First-principles data

Q: What does PBEsol give for TiNb2Fe2Pd in I4mm?
A: The longitudinal wave speed c_L in a polycrystal is 5.896 km/s, the isotropic aggregate V_S is 2.838 km/s and the elastic Debye temperature θ_D is 393.5 K.

Q: What does HSE06 give for Ga4SiGeSe2 in I-4?
A: The longitudinal wave speed c_L in a polycrystal is 4.811 km/s, the isotropic aggregate V_S is 2.780 km/s and the elastic Debye temperature θ_D is 320.0 K.

Task: estimate the PET-MAD-S 1.6 (machine-learned potential) result for CaRhCu4 in F-43m.
Answer: longitudinal wave speed c_L in a polycrystal 4.844 km/s, isotropic aggregate V_S 2.604 km/s and elastic Debye temperature θ_D 359.3 K

Task: estimate the PBEsol result for V2Zn5Pt in C222.
Answer: longitudinal wave speed c_L in a polycrystal 4.257 km/s, isotropic aggregate V_S 1.829 km/s and elastic Debye temperature θ_D 256.9 K

Q: What does HSE06 give for Sc2NbVO7 in Cm?
A: The longitudinal wave speed c_L in a polycrystal is 7.221 km/s, the isotropic aggregate V_S is 3.576 km/s and the elastic Debye temperature θ_D is 501.8 K.

Q: What does PBEsol give for NbVB4 in Pmmm (1 + 1 superlattice)?
A: The longitudinal wave speed c_L in a polycrystal is 9.949 km/s, the isotropic aggregate V_S is 6.146 km/s and the elastic Debye temperature θ_D is 991.0 K.

In experiments on GaN (P63mc), the longitudinal speed of sound is 7.8 km/s (from the single-crystal elastic constants) and the transverse speed of sound is 4.444 km/s (single crystal, average of measured single-crystal elastic constants). In experiments on GaN (wurtzite, P63mc), the Debye temperature is 600 K.
Task: estimate the PBEsol result for beta-GaN.
Answer: longitudinal wave speed c_L in a polycrystal 7.354 km/s, isotropic aggregate V_S 4.181 km/s and elastic Debye temperature θ_D 615.4 K

Q: What does r2SCAN give for Ba4TlIn3Sb4 in Cm?
A: The longitudinal wave speed c_L in a polycrystal is 3.142 km/s, the isotropic aggregate V_S is 1.817 km/s and the elastic Debye temperature θ_D is 178.3 K.